Calculated properties

Co₂GeSiSr [I4mm] by TM -> DOS near EF (about ±0.2 eV) 0.406 states/eV per atom
Ag₂NiSiTe₄ [I4̄2m] by MACE-MPA-0 (machine-learned potential) -> volume 28.8 Å^3/atom
GeO₆TaY [P4₂nm] by revPBE0 -> calculated electronic band gap 5.11 eV
NiSi₃Zr [P2/m] by MACE-MPA-0 (machine-learned potential) -> ΔHf -0.62 eV/atom
ZrCrSi4C6 [Pmm2] by SCAN -> calculated electronic band gap 0.00 eV
CoMoTiW [Imm2], +0.5% uniaxial strain parallel to [010] by PET-OMat-S (machine-learned potential) -> elastic strain energy 0.183 meV per atom, applied uniaxial stress (σ > 0 for tension) 0.832 GPa
Pd₂Sn₃ [P6₃/mmc], -4.5% (101̄0) biaxial strain, out-of-plane dimension fixed by HSE06 -> DOS near EF (about ±0.2 eV) 0.228 states/eV per atom, elastic strain energy 67.99 meV per atom, mean biaxial stress (tension positive) -12.73 GPa
C₂Cl₃N [P2₁/c], at 1.5 gigapascals by LDA -> conduction-band effective mass 1.26 m_0
PSb [C2/m], at 0.5 gigapascals by r2SCAN -> distance from phosphorus to the furthest atom in its first coordination sphere 2.201 Å, volumetric strain -1.675 %
Zr4Fe2Pt2SbAs3 [C2], -4.5% biaxial strain in the (100) plane by vdW-DF3-opt2 -> calculated electronic band gap 0.92 eV
B₂Ru₃Y [P6/mmm] by HSE06 -> volume 12.9 Å^3/atom; vs lab value: volume 13.13 Å³/atom (diffraction)
HLaS [P6̄m2] by r2SCAN -> ΔHf -1.82 eV/atom
La5Ag4Cd [P4/mmm], +2% biaxial strain in the (001) plane by MACE-MPA-0 (machine-learned potential) -> elastic strain energy 3.471 meV per atom, mean biaxial stress (tension positive) 1.017 GPa
CO2 [Pnma], started as Pna21 by rVV10 -> ΔHf -1.44 eV/atom
Cr₃MnO₈ [Cm] by r2SCAN -> magnetization M 0.75 μB per atom
AuPd₂Ta [R3̄m] by PET-MAD-S 1.6 (machine-learned potential) -> bulk modulus B 143 GPa